| Crystal | Symmetry | Theory | Volume per atom [Å³/atom] | lab value |
|---|---|---|---|---|
| LiGe2Te3 | Pnma | r2SCAN+rVV10 | 26.7 | - |
| ordered In0.125Ga0.875Bi | F-43m | r2SCAN+rVV10 | 32.3 | - |
| Ca2Zn7Ga | Amm2 | DFT (r2SCAN) | 18.6 | - |
| chalcopyrite ZnSiAs2 | - | DFT (r2SCAN) | 21.5 | - |
| MgFeVMo3O14 | P1 | r2SCAN+U | 14.5 | - |
| CaBe2N2 | I4/mcm | r2SCAN+rVV10 | 10.4 | volume = 10.64 Å³/atom (diffraction) |
| orthorhombic Sr2Si | Pnma | HSEsol | 32.3 | volume = 33.35 Å³/atom (diffraction) |
| CrPt5 | Cmmm | DFT (r2SCAN) | 15.0 | - |